Relaxed structures from a DFT study of interstitial Co in AlF3 (R-3c)

They can include metastable forms and reference structures, such as a clean host or a free molecule. Learned potentials proposed many of the starting structures, and made any amorphous part.

A periodic cell (Al16CoF48, charge -3, atomic moments summing to 1.8 μB), relaxed in r2SCAN with forces of up to 0.22 eV/Å left:
65
Lattice="-4.884 -8.4593 0 -9.768 0 0 -4.884 -2.8198 -8.323" pbc="T T T"
Al -16.963 -6.983 -8.267
Al -12.181 -7.047 -8.31
Al -19.337 -11.086 -8.204
F -9.956 -9.275 -7.936
F -11.933 -5.453 -7.566
F -14.014 -9.907 -7.361
F -13.673 -7.328 -7.378
F -6.704 -5.459 -7.358
F -9.51 -6.088 -7.316
F -8.551 -3.803 -7.341
F -11.026 -3.22 -7.249
F -6.176 -3.005 -7.243
F -18.008 -10.508 -7.129
F -13.782 -4.112 -7.106
Co -17.04 -8.786 -7.034
F -11.301 -7.708 -6.96
Al -9.448 -7.767 -6.85
Al -14.786 -8.468 -6.37
Al -12.202 -4.236 -6.285
Al -7.168 -4.15 -6.268
F -10.707 -4.776 -5.381
F -10.752 -9.628 -5.268
F -13.218 -8.78 -5.254
F -8.199 -9.046 -5.168
F -15.036 -7.022 -5.173
F -13.093 -5.403 -5.189
F -8.153 -5.232 -5.191
F -5.78 -4.515 -5.165
F -7.729 -2.838 -5.192
F -9.774 -7.165 -5.102
F -15.443 -9.764 -4.97
F -12.409 -3.048 -4.96
Al -12.119 -9.828 -4.278
Al -9.633 -5.635 -4.251
Al -14.552 -5.657 -4.179
Al -12.105 -1.476 -4.104
F -6.94 -8.359 -3.275
F -11.07 -6.058 -3.259
F -9.461 -4.099 -3.315
F -11.679 -8.467 -3.182
F -13.56 -6.775 -3.194
F -6.183 -5.946 -3.061
F -4.362 -4.251 -3.137
F -6.244 -2.494 -3.111
F -3.81 -1.772 -3.081
F -8.631 -1.722 -3.116
F -8.617 -6.444 -2.99
F -11.179 -2.322 -2.848
Al -12.102 -7.06 -2.175
Al -7.204 -7.074 -2.086
Al -4.814 -2.85 -2.07
Al -9.657 -2.774 -2.07
F -5.813 -7.769 -1.291
F -12.485 -5.593 -1.335
F -8.199 -3.406 -1.288
F -8.295 -8.164 -1.161
F -13.118 -8.111 -1.142
F -10.696 -7.444 -1.092
F -5.834 -3.959 -1.083
F -10.634 -3.883 -1.05
F -3.322 -3.158 -1.118
F -5.233 -1.437 -1.026
F -9.849 -1.469 -0.902
F -7.475 -5.802 -0.85
Al -4.774 -0.005 -0.015

A periodic cell (Al16CoF48, net moment 1 μB), relaxed in HSE06:
65
Lattice="-4.884 -8.4593 0 -9.768 0 0 -4.884 -2.8198 -8.323" pbc="T T T"
Al -12.211 -7.021 -8.299
Al -9.765 -2.814 -8.307
F -14.222 -9.841 -7.29
F -9.347 -9.82 -7.341
F -16.058 -8.076 -7.295
F -11.185 -8.094 -7.309
F -8.737 -7.368 -7.297
F -11.766 -5.594 -7.331
F -6.87 -5.598 -7.347
F -8.745 -3.863 -7.276
F -13.596 -3.807 -7.291
F -6.289 -3.116 -7.256
F -13.624 -7.34 -7.24
F -11.16 -3.132 -7.245
Al -9.765 -8.452 -6.279
Al -7.3 -4.216 -6.287
Al -14.644 -8.441 -6.248
Al -12.153 -4.211 -6.24
F -8.333 -8.819 -5.266
F -10.235 -7.059 -5.284
F -13.183 -5.296 -5.267
F -8.321 -5.342 -5.329
F -15.661 -9.508 -5.222
F -10.78 -9.527 -5.235
F -13.214 -8.805 -5.212
F -15.039 -7.038 -5.196
F -10.751 -4.654 -5.198
F -5.874 -4.589 -5.225
F -12.583 -2.829 -5.171
F -7.724 -2.837 -5.173
Al -12.197 -9.836 -4.169
Al -7.333 -9.832 -4.183
Al -14.547 -5.621 -4.203
Al -9.716 -5.814 -4.122
F -6.888 -8.405 -3.188
F -13.532 -6.675 -3.182
F -4.413 -4.171 -3.177
F -9.452 -4.028 -3.203
F -11.756 -8.44 -3.131
F -9.098 -7.298 -3.134
F -6.093 -5.973 -3.065
F -11.163 -5.937 -3.076
Co -7.686 -4.851 -3.132
F -6.308 -2.464 -3.131
F -11.225 -2.364 -3.08
F -8.733 -1.676 -3.086
F -3.876 -1.71 -3.131
Al -7.506 -7.091 -2.14
Al -12.175 -7.036 -2.08
Al -4.863 -2.791 -2.094
Al -9.805 -2.719 -2.061
F -13.252 -8.08 -1.09
F -5.981 -7.409 -1.068
F -10.786 -3.855 -1.068
F -5.922 -3.879 -1.091
F -3.461 -3.156 -1.05
F -8.324 -8.166 -0.981
F -10.796 -7.395 -0.997
F -12.614 -5.626 -1.041
F -8.364 -3.155 -1.041
F -10.202 -1.377 -0.995
F -5.307 -1.411 -1.026
F -7.792 -5.65 -0.932
Al -4.897 -8.4 -0.023
Al -12.198 -4.212 -0.016

A periodic cell (Al16CoF48, charge -1, net moment 2 μB), relaxed in HSE06 with forces of up to 0.20 eV/Å left:
65
Lattice="-4.884 -8.4593 0 -9.768 0 0 -4.884 -2.8198 -8.323" pbc="T T T"
Al -19.325 -11.226 -8.251
Al -16.932 -7.021 -8.243
F -9.821 -9.452 -7.638
F -11.736 -5.451 -7.476
F -13.99 -9.856 -7.366
F -13.637 -7.239 -7.39
F -8.522 -3.875 -7.385
Co -16.656 -9.131 -7.298
F -6.742 -5.568 -7.269
F -13.778 -4.257 -7.264
F -17.813 -10.715 -7.237
F -8.804 -7.183 -7.24
F -10.861 -3.22 -7.172
F -6.154 -3.075 -7.236
F -11.312 -7.75 -7.024
Al -14.652 -8.34 -6.394
Al -9.809 -8.328 -6.289
Al -12.22 -4.155 -6.328
Al -7.184 -4.173 -6.25
F -8.346 -8.944 -5.377
F -10.765 -9.482 -5.269
F -13.228 -8.76 -5.265
F -10.76 -4.693 -5.285
F -15.622 -9.599 -5.204
F -15.021 -6.995 -5.213
F -13.119 -5.322 -5.217
F -8.255 -5.219 -5.222
F -5.807 -4.501 -5.162
F -7.684 -2.781 -5.221
F -9.993 -7.09 -5.018
F -12.513 -2.951 -5.015
Al -17.062 -9.858 -4.184
Al -12.177 -9.81 -4.216
Al -14.548 -5.609 -4.192
Al -9.695 -5.555 -4.171
F -6.994 -8.32 -3.333
F -9.382 -4.066 -3.252
F -11.687 -8.403 -3.209
F -13.547 -6.695 -3.194
F -8.696 -1.671 -3.153
F -11.099 -5.938 -3.084
F -6.193 -5.92 -3.114
F -4.368 -4.199 -3.134
F -6.237 -2.411 -3.139
F -3.835 -1.702 -3.138
F -8.646 -6.454 -3.021
F -11.172 -2.302 -3.024
Al -12.147 -7.037 -2.136
Al -7.203 -7.006 -2.107
Al -4.79 -2.807 -2.083
Al -9.716 -2.732 -2.092
F -13.174 -8.177 -1.228
F -8.272 -8.102 -1.165
F -5.806 -7.592 -1.23
F -8.23 -3.204 -1.21
F -12.645 -5.668 -1.098
F -10.701 -3.853 -1.103
F -5.799 -3.869 -1.051
F -10.745 -7.433 -1.018
F -3.346 -3.167 -1.045
F -10.057 -1.406 -0.989
F -5.188 -1.398 -1.046
F -7.505 -5.67 -0.927
Al -9.591 -8.453 -0.021
Al -7.271 -4.127 -0.031

A periodic cell (Al16CoF48, charge -2, net moment 1 μB), relaxed in HSE06 with forces of up to 0.18 eV/Å left:
65
Lattice="-4.884 -8.4593 0 -9.768 0 0 -4.884 -2.8198 -8.323" pbc="T T T"
Al -19.312 -11.202 -8.242
Al -16.963 -7.118 -8.221
F -9.84 -9.434 -7.651
F -11.742 -5.451 -7.474
F -13.873 -9.904 -7.374
F -13.634 -7.253 -7.376
F -8.54 -3.887 -7.393
Co -16.638 -9.102 -7.278
F -6.759 -5.571 -7.289
F -13.767 -4.244 -7.259
F -17.834 -10.689 -7.225
F -8.931 -7.069 -7.224
F -10.875 -3.212 -7.186
F -6.152 -3.075 -7.247
F -11.321 -7.755 -6.994
Al -14.723 -8.395 -6.41
Al -9.774 -8.314 -6.295
Al -7.188 -4.19 -6.279
Al -12.211 -4.144 -6.332
F -8.32 -8.949 -5.357
F -10.742 -9.484 -5.267
F -13.208 -8.767 -5.264
F -10.742 -4.702 -5.311
F -15.028 -6.983 -5.221
F -13.11 -5.302 -5.217
F -8.247 -5.219 -5.214
F -5.808 -4.509 -5.18
F -7.665 -2.795 -5.225
F -15.497 -9.661 -4.982
F -9.971 -7.112 -4.982
F -12.478 -2.95 -5.012
Al -17.027 -9.86 -4.167
Al -12.178 -9.806 -4.228
Al -14.549 -5.622 -4.209
Al -9.687 -5.556 -4.181
F -7.011 -8.308 -3.317
F -13.553 -6.757 -3.268
F -9.4 -4.057 -3.265
F -11.687 -8.411 -3.2
F -4.393 -4.197 -3.156
F -3.837 -1.708 -3.15
F -11.091 -5.946 -3.129
F -6.189 -5.919 -3.107
F -6.233 -2.408 -3.143
F -8.68 -1.696 -3.131
F -8.638 -6.423 -3.006
F -11.225 -2.322 -2.933
Al -12.159 -7.011 -2.155
Al -7.202 -7.003 -2.102
Al -4.785 -2.806 -2.077
Al -9.729 -2.742 -2.07
F -12.732 -5.584 -1.329
F -13.172 -8.147 -1.223
F -8.279 -8.111 -1.191
F -5.806 -7.594 -1.232
F -8.236 -3.228 -1.2
F -10.691 -3.861 -1.089
F -5.821 -3.861 -1.054
F -5.201 -1.379 -1.055
F -10.743 -7.409 -1.049
F -3.367 -3.156 -1.045
F -10.024 -1.393 -0.979
F -7.491 -5.679 -0.915
Al -9.6 -8.423 -0.023
Al -7.28 -4.141 -0.001

A periodic cell (Al16CoF48, charge -3, net moment 2 μB), relaxed in HSE06 with forces of up to 0.14 eV/Å left:
65
Lattice="-4.884 -8.4593 0 -9.768 0 0 -4.884 -2.8198 -8.323" pbc="T T T"
F -12.272 -9.665 -7.648
F -16.084 -8.035 -7.368
F -13.693 -7.336 -7.364
F -8.673 -7.344 -7.381
F -11.906 -5.564 -7.422
F -6.847 -5.586 -7.41
F -11.324 -3.168 -7.448
F -14.528 -9.889 -7.329
F -9.423 -9.792 -7.34
F -11.052 -7.734 -7.269
F -8.817 -3.895 -7.251
F -13.672 -3.822 -7.29
F -6.289 -3.253 -7.346
Al -14.664 -8.409 -6.331
Al -9.744 -8.342 -6.296
Al -12.167 -4.22 -6.268
Al -7.319 -4.241 -6.261
F -8.293 -8.809 -5.374
F -10.784 -4.459 -5.356
F -15.642 -9.468 -5.28
F -10.81 -9.408 -5.277
F -13.229 -8.755 -5.336
F -15.046 -6.994 -5.292
F -13.187 -5.297 -5.253
F -8.078 -5.347 -5.25
F -5.753 -4.448 -5.333
F -7.705 -2.77 -5.266
F -12.618 -2.742 -5.309
F -9.982 -6.974 -5.211
Al -12.239 -9.806 -4.264
Al -17.064 -9.795 -4.221
Al -14.626 -5.574 -4.25
Al -9.422 -6.642 -3.502
F -6.202 -5.776 -3.257
F -3.814 -1.874 -3.254
F -8.835 -1.533 -3.25
F -6.907 -8.474 -3.245
F -12 -8.435 -3.172
F -9.672 -8.261 -3.171
F -13.644 -6.641 -3.163
F -4.368 -4.177 -3.197
F -9.198 -3.865 -3.231
F -11.208 -2.455 -3.195
F -6.32 -2.414 -3.214
F -11.166 -6.077 -3.132
Co -7.973 -5.186 -2.439
Al -4.844 -2.773 -2.19
Al -9.768 -2.653 -2.176
Al -12.249 -7.027 -2.123
F -10.856 -7.418 -1.063
F -5.809 -7.385 -1.127
F -12.608 -5.575 -1.115
F -10.738 -3.821 -1.139
F -5.78 -3.77 -1.114
F -3.394 -3.081 -1.124
F -8.349 -2.809 -1.088
F -5.327 -1.422 -1.109
F -10.252 -1.315 -1.112
F -8.38 -8.3 -0.972
F -13.234 -8.062 -1.038
Al -7.48 -6.757 -1.028
Al -7.365 -4.198 -0.187
Al -12.166 -4.15 -0.101
Al -4.897 -8.427 -0.013
Al -4.961 -0.064 -0.017

A periodic cell (Al16CoF48, charge +4, net moment 5 μB), relaxed in HSE06 with forces of up to 0.15 eV/Å left:
65
Lattice="-4.884 -8.4593 0 -9.768 0 0 -4.884 -2.8198 -8.323" pbc="T T T"
Al -9.692 -11.163 -8.256
Al -17.028 -7.171 -8.257
Al -12.208 -7.049 -8.268
Al -7.324 -4.23 -8.277
Al -9.903 -2.812 -8.256
F -6.776 -5.643 -7.4
F -8.821 -3.995 -7.399
F -6.373 -3.049 -7.399
F -9.287 -9.815 -7.255
F -16.059 -8.194 -7.258
F -11.171 -8.114 -7.275
F -13.645 -7.413 -7.269
F -11.801 -5.619 -7.274
F -11.274 -3.137 -7.257
F -14.186 -9.932 -7.249
F -8.72 -7.322 -7.248
F -13.715 -3.895 -7.249
Al -14.643 -8.465 -6.227
Al -9.763 -8.451 -6.228
Al -12.215 -4.231 -6.228
F -10.833 -9.565 -5.166
F -15.64 -9.51 -5.175
F -8.362 -8.79 -5.172
F -10.258 -7.103 -5.154
F -15.074 -6.981 -5.163
F -13.131 -5.334 -5.152
F -10.714 -4.599 -5.164
F -12.624 -2.847 -5.174
F -13.232 -8.714 -5.149
F -8.272 -5.443 -5.132
F -5.798 -4.448 -5.129
F -7.894 -2.804 -5.13
Co -7.324 -4.234 -4.266
Al -17.092 -9.868 -4.198
Al -12.24 -9.659 -4.108
Al -9.932 -5.776 -4.108
Al -14.446 -5.715 -4.109
F -6.47 -5.703 -3.219
F -9.028 -4.236 -3.221
F -6.471 -2.746 -3.221
F -6.921 -8.409 -3.133
F -11.143 -2.487 -3.135
F -3.904 -1.791 -3.133
F -11.693 -8.431 -3.021
F -13.663 -6.805 -3.021
F -8.817 -6.727 -3.028
F -11.27 -5.913 -3.022
F -4.415 -4.274 -3.027
F -8.737 -1.691 -3.025
Al -7.331 -7.076 -2.041
Al -12.208 -7.05 -1.968
Al -9.785 -2.801 -2.042
Al -4.858 -2.811 -2.044
F -5.811 -7.356 -1.13
F -10.79 -3.976 -1.134
F -5.372 -1.354 -1.131
F -8.133 -8.413 -0.953
F -13.183 -8.2 -0.999
F -10.723 -7.318 -1
F -7.715 -5.686 -1.018
F -12.717 -5.63 -0.999
F -5.869 -3.839 -1.021
F -8.391 -3.165 -1.018
F -3.296 -2.838 -0.953
F -10.544 -1.437 -0.955

A periodic cell (Al16CoF48, charge +3), relaxed in HSE06 with forces of up to 0.29 eV/Å left:
65
Lattice="-4.884 -8.4593 0 -9.768 0 0 -4.884 -2.8198 -8.323" pbc="T T T"
Al -9.689 -11.165 -8.281
Al -17.03 -7.171 -8.282
Al -12.207 -7.049 -8.262
Al -9.907 -2.808 -8.282
Al -7.32 -4.233 -8.222
F -6.777 -5.663 -7.39
F -8.834 -3.982 -7.398
F -6.356 -3.041 -7.393
F -14.207 -9.921 -7.277
F -9.285 -9.815 -7.27
F -16.063 -8.198 -7.272
F -11.177 -8.121 -7.267
F -13.649 -7.408 -7.267
F -8.72 -7.346 -7.277
F -11.796 -5.623 -7.265
F -13.695 -3.883 -7.276
F -11.278 -3.135 -7.272
Al -14.647 -8.464 -6.222
Al -9.762 -8.454 -6.222
Al -12.213 -4.229 -6.222
F -10.809 -9.563 -5.178
F -15.647 -9.521 -5.18
F -13.234 -8.755 -5.177
F -8.347 -8.79 -5.18
F -10.217 -7.084 -5.179
F -15.086 -7.005 -5.176
F -13.17 -5.308 -5.176
F -10.728 -4.579 -5.178
F -12.629 -2.834 -5.181
F -8.252 -5.403 -5.036
F -5.842 -4.448 -5.035
F -7.875 -2.838 -5.037
Al -17.092 -9.869 -4.187
Al -12.255 -9.761 -4.155
Al -14.531 -5.653 -4.155
Al -9.836 -5.734 -4.155
Co -7.323 -4.228 -4.086
F -6.486 -5.741 -3.181
F -9.049 -4.203 -3.179
F -6.438 -2.748 -3.177
F -11.736 -8.464 -3.083
F -6.918 -8.42 -3.13
F -13.671 -6.754 -3.084
F -11.22 -5.933 -3.086
F -11.154 -2.487 -3.131
F -3.9 -1.784 -3.132
F -8.824 -6.743 -2.987
F -4.397 -4.274 -2.985
F -8.751 -1.674 -2.986
Al -7.325 -7.064 -2.054
Al -12.208 -7.049 -2.064
Al -9.776 -2.814 -2.056
Al -4.87 -2.813 -2.056
F -5.813 -7.351 -1.131
F -10.781 -3.977 -1.133
F -5.373 -1.359 -1.134
F -13.197 -8.167 -1.043
F -10.743 -7.342 -1.045
F -7.719 -5.684 -0.998
F -12.681 -5.63 -1.045
F -5.864 -3.845 -0.996
F -8.384 -3.158 -0.998
F -8.131 -8.403 -0.937
F -3.304 -2.839 -0.945
F -10.535 -1.444 -0.944

A periodic cell (Al16CoF48, charge +3, net moment 4 μB), relaxed in HSE06 with forces of up to 0.18 eV/Å left:
65
Lattice="-4.884 -8.4593 0 -9.768 0 0 -4.884 -2.8198 -8.323" pbc="T T T"
Al -9.682 -11.167 -8.266
Al -17.038 -7.18 -8.265
Al -12.207 -7.05 -8.275
Al -9.898 -2.805 -8.267
Al -7.329 -4.225 -8.246
F -6.797 -5.657 -7.397
F -8.828 -3.979 -7.389
F -6.352 -3.057 -7.394
F -14.195 -9.917 -7.263
F -9.287 -9.815 -7.259
F -16.063 -8.197 -7.26
F -11.173 -8.118 -7.282
F -13.651 -7.411 -7.283
F -8.733 -7.336 -7.265
F -11.801 -5.621 -7.281
F -13.698 -3.896 -7.265
F -11.271 -3.139 -7.263
Al -14.639 -8.458 -6.22
Al -9.772 -8.452 -6.22
Al -12.21 -4.238 -6.221
F -10.809 -9.554 -5.176
F -15.638 -9.522 -5.181
F -8.349 -8.784 -5.182
F -13.227 -8.693 -5.158
F -10.273 -7.11 -5.159
F -15.074 -7.005 -5.179
F -13.12 -5.342 -5.157
F -10.737 -4.586 -5.176
F -12.633 -2.84 -5.183
F -8.339 -5.461 -5.075
F -5.748 -4.494 -5.075
F -7.88 -2.733 -5.075
Al -17.091 -9.868 -4.198
Co -7.324 -4.23 -4.204
Al -12.254 -9.708 -4.142
Al -9.881 -5.76 -4.142
Al -14.486 -5.68 -4.141
F -6.432 -5.792 -3.187
F -9.123 -4.219 -3.186
F -6.415 -2.677 -3.186
F -11.716 -8.448 -3.053
F -6.912 -8.428 -3.134
F -13.663 -6.776 -3.054
F -11.242 -5.926 -3.055
F -11.166 -2.486 -3.133
F -3.893 -1.776 -3.135
F -8.823 -6.748 -2.988
F -4.393 -4.269 -2.986
F -8.755 -1.671 -2.987
Al -7.308 -7.064 -2.066
Al -9.787 -2.824 -2.065
Al -4.874 -2.798 -2.064
Al -12.207 -7.05 -2.026
F -5.806 -7.371 -1.125
F -10.803 -3.97 -1.123
F -5.362 -1.345 -1.125
F -13.183 -8.182 -1.018
F -10.737 -7.33 -1.018
F -7.705 -5.682 -1.016
F -12.7 -5.637 -1.02
F -5.872 -3.831 -1.013
F -8.392 -3.171 -1.014
F -8.123 -8.404 -0.948
F -3.304 -2.834 -0.941
F -10.543 -1.449 -0.94

A periodic cell (Al16CoF48, net moment 3 μB), relaxed in HSE06:
65
Lattice="-4.884 -8.4593 0 -9.768 0 0 -4.884 -2.8198 -8.323" pbc="T T T"
Al -7.347 -7.05 -8.293
Al -9.765 -2.827 -8.296
Al -4.893 -2.844 -8.298
F -9.36 -9.895 -7.271
F -14.251 -9.845 -7.291
F -16.104 -8.115 -7.263
F -11.216 -8.149 -7.316
F -13.66 -7.388 -7.317
F -8.795 -7.422 -7.289
F -11.782 -5.651 -7.316
F -6.929 -5.64 -7.282
F -13.62 -3.912 -7.287
F -8.766 -3.9 -7.275
F -11.197 -3.167 -7.27
F -6.327 -3.177 -7.29
Al -9.797 -8.486 -6.248
Al -14.662 -8.445 -6.247
Al -12.195 -4.254 -6.249
Al -7.333 -4.23 -6.207
F -8.511 -5.591 -5.358
F -5.586 -4.606 -5.385
F -7.898 -2.529 -5.4
F -15.663 -9.528 -5.202
F -10.786 -9.549 -5.2
F -8.358 -8.816 -5.207
F -13.234 -8.637 -5.172
F -10.344 -7.152 -5.174
F -15.085 -7.055 -5.199
F -13.078 -5.391 -5.171
F -10.774 -4.585 -5.207
F -12.626 -2.846 -5.203
Al -12.258 -9.782 -4.2
Al -14.556 -5.666 -4.199
Al -9.847 -5.742 -4.195
Al -12.218 -1.423 -4.183
Co -7.349 -4.248 -3.746
F -6.922 -8.486 -3.122
F -11.812 -8.45 -3.099
F -13.639 -6.72 -3.088
F -8.78 -6.749 -3.109
F -6.254 -6.055 -3.101
F -11.232 -6.006 -3.101
F -9.461 -4.289 -3.086
F -4.46 -4.233 -3.124
F -11.217 -2.481 -3.121
F -6.311 -2.38 -3.087
F -8.786 -1.755 -3.128
F -3.867 -1.764 -3.124
Al -7.334 -7.103 -2.067
Al -9.812 -2.816 -2.067
Al -4.863 -2.809 -2.069
Al -12.22 -7.061 -2.038
F -7.737 -5.653 -1.07
F -5.912 -3.888 -1.071
F -8.352 -3.189 -1.073
F -13.232 -8.129 -1.016
F -8.34 -8.134 -1.019
F -10.783 -7.409 -1.024
F -5.905 -7.425 -1.03
F -12.63 -5.647 -1.014
F -10.806 -3.879 -1.018
F -3.461 -3.177 -1.033
F -10.194 -1.42 -1.03
F -5.286 -1.415 -1.02
Al -7.334 -4.243 -0.009

A periodic cell (Al16CoF48, charge +4, net moment 5 μB), relaxed in DD-RSH-CAM with forces of up to 0.15 eV/Å left:
65
Lattice="-4.884 -8.4593 0 -9.768 0 0 -4.884 -2.8198 -8.323" pbc="T T T"
Al -9.704 -11.15 -8.275
Al -17.01 -7.168 -8.276
Al -12.208 -7.049 -8.257
Al -7.324 -4.231 -8.294
Al -9.909 -2.83 -8.276
F -6.813 -5.641 -7.452
F -8.801 -3.966 -7.453
F -6.358 -3.082 -7.452
F -14.286 -9.952 -7.252
F -9.408 -9.799 -7.278
F -15.987 -8.099 -7.28
F -11.118 -8.013 -7.258
F -13.585 -7.51 -7.255
F -8.655 -7.399 -7.253
F -11.916 -5.625 -7.257
F -13.682 -3.798 -7.252
F -11.227 -3.249 -7.28
Al -14.646 -8.467 -6.227
Al -9.76 -8.452 -6.227
Al -12.216 -4.228 -6.228
F -10.885 -9.498 -5.153
F -15.706 -9.408 -5.186
F -8.415 -8.898 -5.185
F -14.99 -6.968 -5.153
F -10.745 -4.679 -5.154
F -12.502 -2.839 -5.186
F -13.304 -8.814 -5.145
F -10.132 -7.115 -5.147
F -8.274 -5.387 -5.071
F -13.184 -5.218 -5.145
F -5.845 -4.477 -5.068
F -7.847 -2.827 -5.067
Al -17.091 -9.869 -4.199
Co -7.324 -4.232 -4.183
Al -12.271 -9.683 -4.116
Al -9.895 -5.787 -4.116
Al -14.454 -5.677 -4.117
F -6.508 -5.672 -3.223
F -8.981 -4.216 -3.226
F -6.479 -2.798 -3.225
F -7.026 -8.401 -3.145
F -11.084 -2.402 -3.147
F -3.86 -1.887 -3.147
F -11.793 -8.446 -3.036
F -13.624 -6.711 -3.036
F -8.797 -6.668 -2.979
F -11.207 -5.992 -3.037
F -4.476 -4.287 -2.979
F -8.697 -1.736 -2.978
Al -7.352 -7.093 -2.022
Al -12.207 -7.049 -1.994
Al -9.79 -2.773 -2.023
Al -4.831 -2.821 -2.024
F -5.84 -7.421 -1.175
F -10.83 -3.919 -1.176
F -5.302 -1.347 -1.176
F -13.231 -8.115 -1.012
F -10.773 -7.402 -1.013
F -7.624 -5.695 -0.998
F -12.619 -5.63 -1.013
F -5.906 -3.756 -0.999
F -8.443 -3.238 -0.998
F -8.13 -8.391 -0.944
F -3.317 -2.846 -0.945
F -10.525 -1.451 -0.945

A periodic cell (Al16CoF48, charge +2, net moment 3 μB), relaxed in DD-RSH-CAM with forces of up to 0.15 eV/Å left:
65
Lattice="-4.884 -8.4593 0 -9.768 0 0 -4.884 -2.8198 -8.323" pbc="T T T"
Al -19.515 -11.259 -8.322
Al -12.21 -7.049 -8.296
F -14.352 -9.885 -7.272
F -9.466 -9.863 -7.3
F -16.019 -8.022 -7.302
F -11.126 -8.009 -7.305
F -13.585 -7.509 -7.307
F -8.684 -7.489 -7.273
F -6.999 -5.652 -7.279
F -11.922 -5.63 -7.305
F -13.595 -3.777 -7.272
F -8.722 -3.803 -7.28
F -11.149 -3.265 -7.302
F -6.259 -3.236 -7.28
Al -7.327 -4.23 -6.359
Al -14.673 -8.463 -6.268
Al -9.755 -8.474 -6.268
Al -12.204 -4.21 -6.268
F -15.729 -9.395 -5.201
F -10.861 -9.436 -5.218
F -13.301 -8.887 -5.212
F -8.42 -8.924 -5.201
F -10.073 -7.073 -5.213
F -14.953 -7.024 -5.218
F -13.256 -5.185 -5.211
F -10.818 -4.686 -5.218
F -12.482 -2.829 -5.201
F -8.338 -5.175 -5.123
F -6.001 -4.631 -5.122
F -7.64 -2.88 -5.122
Al -17.094 -9.869 -4.187
Al -12.228 -9.767 -4.188
Al -14.556 -5.676 -4.188
Al -9.848 -5.705 -4.188
Co -7.327 -4.231 -3.447
F -11.884 -8.455 -3.108
F -7.044 -8.447 -3.132
F -13.591 -6.63 -3.109
F -8.691 -6.563 -3.125
F -11.157 -6.065 -3.11
F -6.318 -5.988 -3.144
F -9.354 -4.225 -3.143
F -4.625 -4.245 -3.124
F -6.309 -2.477 -3.143
F -11.12 -2.365 -3.133
F -8.665 -1.883 -3.124
F -3.817 -1.877 -3.134
Al -7.35 -7.114 -2.045
Al -12.21 -7.049 -2.047
Al -9.813 -2.766 -2.044
Al -4.816 -2.807 -2.044
F -5.949 -7.492 -1.064
F -7.608 -5.609 -1.112
F -10.841 -3.791 -1.064
F -5.989 -3.783 -1.111
F -8.38 -3.295 -1.112
F -5.191 -1.404 -1.064
F -13.273 -8.026 -1.044
F -8.408 -8.025 -1.019
F -10.832 -7.48 -1.045
F -12.526 -5.639 -1.047
F -3.498 -3.268 -1.019
F -10.072 -1.393 -1.02
Al -9.797 -8.45 0.001
Al -12.203 -4.259 0.001

A periodic cell (Al16CoF48, charge +1, net moment 2 μB), relaxed in DD-RSH-CAM:
65
Lattice="-4.884 -8.4593 0 -9.768 0 0 -4.884 -2.8198 -8.323" pbc="T T T"
Al -12.22 -7.062 -8.321
F -14.369 -9.892 -7.277
F -9.488 -9.88 -7.295
F -16.027 -8.022 -7.296
F -11.135 -8.011 -7.3
F -13.586 -7.528 -7.303
F -8.696 -7.51 -7.281
F -7.037 -5.658 -7.289
F -11.942 -5.648 -7.3
F -13.597 -3.787 -7.277
F -8.713 -3.796 -7.289
F -11.149 -3.286 -7.3
F -6.263 -3.276 -7.294
Al -14.67 -8.473 -6.262
Al -9.772 -8.478 -6.262
Al -12.217 -4.233 -6.262
Al -7.336 -4.242 -6.32
F -15.739 -9.411 -5.207
F -10.864 -9.424 -5.217
F -13.303 -8.907 -5.21
F -8.423 -8.935 -5.21
F -14.943 -7.052 -5.22
F -10.076 -7.076 -5.21
F -13.275 -5.199 -5.207
F -8.405 -5.191 -5.187
F -10.848 -4.706 -5.22
F -5.976 -4.693 -5.191
F -12.494 -2.837 -5.21
F -7.621 -2.838 -5.191
Al -12.225 -9.811 -4.177
Al -14.598 -5.682 -4.176
Al -9.836 -5.691 -4.176
Al -12.22 -1.422 -4.183
Co -7.336 -4.241 -3.513
F -11.92 -8.459 -3.116
F -7.061 -8.473 -3.129
F -13.582 -6.625 -3.116
F -8.699 -6.591 -3.131
F -11.163 -6.103 -3.12
F -6.252 -6.112 -3.125
F -9.499 -4.249 -3.122
F -4.623 -4.247 -3.132
F -11.139 -2.366 -3.13
F -6.26 -2.367 -3.122
F -8.689 -1.89 -3.135
F -3.812 -1.888 -3.132
Al -12.22 -7.061 -2.06
Al -7.343 -7.102 -2.067
Al -9.809 -2.806 -2.067
Al -4.855 -2.818 -2.067
F -5.965 -7.525 -1.052
F -7.605 -5.647 -1.074
F -5.982 -3.772 -1.071
F -8.417 -3.304 -1.074
F -5.175 -1.413 -1.052
F -13.286 -8.027 -1.039
F -8.415 -8.02 -1.032
F -10.847 -7.502 -1.044
F -12.521 -5.652 -1.044
F -10.864 -3.784 -1.049
F -3.521 -3.289 -1.036
F -10.065 -1.414 -1.036
Al -12.219 -4.258 -0.004
Al -9.764 -0.004 -0.004
Al -4.908 -0.004 -0.004
